Calculated properties

According to PET-MAD-S 1.6+D3(BJ) (machine-learned potential), 3C-SiC (F-43m) has a mean atomic volume of 10.2 Å^3/atom. Experiment gives it a volume of 10.35 Å³/atom (diffraction). According to DFT (PBEsol), B1 strontium telluride (+2% uniaxial strain along [111]) has a mean atomic volume of 36.3 Å^3/atom. According to MACE-MPA-0 (machine-learned potential), Cd5HgS3Te3 (P3m1) (+1% biaxial strain in the (11-20) plane) has a mean atomic volume of 32.0 Å^3/atom. According to DFT (PBE), Ru3Ni (Cmc21) (-1% uniaxial strain along [001]) has a mean atomic volume of 13.1 Å^3/atom. According to DFT (PBE), Ru₃Co₂Al₅ (#10) (+0.5% uniaxial strain along [100]) has a mean atomic volume of 12.9 Å^3/atom. According to PET-OMAD-S+D3(BJ) (machine-learned potential), Bi₂O₃ (bismuth oxide) (#227) has a mean atomic volume of 16.5 Å^3/atom. Experimentally, Bi2O3 (P-421c) has a volume of 16.91 Å³/atom (diffraction). According to PET-OMat-S (machine-learned potential), CrGeTe₂ (#58) (+1.6% biaxial strain in the (001) plane) has a mean atomic volume of 26.3 Å^3/atom. At the WC level, Cd4SSeTe2 (P3m1) (-0.75% biaxial strain in the (0001) plane) shows a mean atomic volume of 29.9 Å^3/atom. At the PET-OMAD-S (machine-learned potential) level, wurtzite gallium arsenide (+3.6% uniaxial strain along [11-20]) shows a mean atomic volume of 23.1 Å^3/atom. Measurements on unstrained GaAs (F-43m) find a volume of 22.59 Å³/atom (diffraction). According to DFT (PBE), Sr₂PbSnO₆ (#12) (+3% biaxial strain in the (001) plane) has a mean atomic volume of 15.1 Å^3/atom. At the DFT (PBE) level, rhombohedral sodium nickel oxide (at 5 GPa) shows a mean atomic volume of 9.8 Å^3/atom. When NaNiO2 (C2/m) at ambient pressure is measured, the volume is 9.98 Å³/atom (diffraction). According to DFT (PBEsol), CaYb (#59) (-1.5% uniaxial strain along [100]) has a mean atomic volume of 38.7 Å^3/atom. At the PET-OMAD-S (machine-learned potential) level, Cu₂O (cuprous oxide) (#224) shows a mean atomic volume of 12.6 Å^3/atom. When it is measured, the volume is 12.97 Å³/atom (diffraction). At the DFT (PBE) level, MoIr (#166) shows a mean atomic volume of 15.0 Å^3/atom. Experimentally, MoIr (Pmma) has a volume of 14.64 Å³/atom (diffraction). According to DFT (PBE), MoZrC₂ (#186) (at 6 GPa) has a mean atomic volume of 13.7 Å^3/atom. At the DFT (PBEsol) level, NbZr₃O₈ (#115) (-2% biaxial strain in the (001) plane) shows a mean atomic volume of 10.6 Å^3/atom. According to r2SCAN meta-GGA, Au7Ag (Pmmm) (+1.5% uniaxial strain along [001]) has a mean atomic volume of 17.5 Å^3/atom. At the DFT (PBEsol) level, TaWMo₄P₆ (#25) shows a mean atomic volume of 14.4 Å^3/atom. According to PET-MAD-S 1.6+D3(BJ) (machine-learned potential), wurtzite copper(I) bromide has a mean atomic volume of 22.1 Å^3/atom. Measurements on it find a volume of 23.77 Å³/atom (diffraction). At the PET-OMat-S+D3(BJ) (machine-learned potential) level, Ga₄N₃P (#187) shows a mean atomic volume of 17.8 Å^3/atom. According to MACE-MPA-0 (machine-learned potential), Ge2STe (Pm) (+2% biaxial strain in the (001) plane) has a mean atomic volume of 26.1 Å^3/atom. At the PET-OMat-S (machine-learned potential) level, LaAl₃C₃ (#194) shows a mean atomic volume of 13.6 Å^3/atom. According to PET-OMat-S (machine-learned potential), Ba2MnMoSe6 (I4/m) (remark: not the ground state) has a mean atomic volume of 26.4 Å^3/atom. According to GFN1-xTB (tight binding), Ga₄PAs₂Sb (#6) (-0.5% biaxial strain in the (100) plane) has a mean atomic volume of 24.6 Å^3/atom. According to PET-OMat-S (machine-learned potential), SnBi (P63/mmc) has a mean atomic volume of 33.6 Å^3/atom. At the MACE-MPA-0 (machine-learned potential) level, D022 VPd₃ (#139) (remark: not the ground state) shows a mean atomic volume of 14.8 Å^3/atom. As measured, it has a volume of 14.34 Å³/atom (diffraction). According to PBE+D3(BJ), TiSeTe (R3m) has a mean atomic volume of 23.6 Å^3/atom. According to PET-MAD-S 1.6 (machine-learned potential), Cd₃SeTe₂ (#156) (-1% uniaxial strain along [0001]) has a mean atomic volume of 33.0 Å^3/atom. According to SevenNet-0 (machine-learned potential), stannite-type CZTSe has a mean atomic volume of 23.9 Å^3/atom. Measurements on Cu2ZnSnSe4 (I-42m) find a volume of 22.93 Å³/atom (diffraction). According to Buckingham (force field), TiO₂ (titanium dioxide) (#227) has a mean atomic volume of 25.5 Å^3/atom. Experiment gives TiO2 (P42/mnm) a volume of 10.40 Å³/atom (diffraction). At the PET-OMat-S+D3(BJ) (machine-learned potential) level, willemite-II silicon nitride (+1% biaxial strain in the (001) plane) shows a mean atomic volume of 9.7 Å^3/atom. Experimentally, unstrained Si3N4 (P63/m) has a volume of 10.42 Å³/atom (diffraction). At the DFT (PBE) level, CsK₃Hg₄Sb₄ (#10) shows a mean atomic volume of 38.0 Å^3/atom.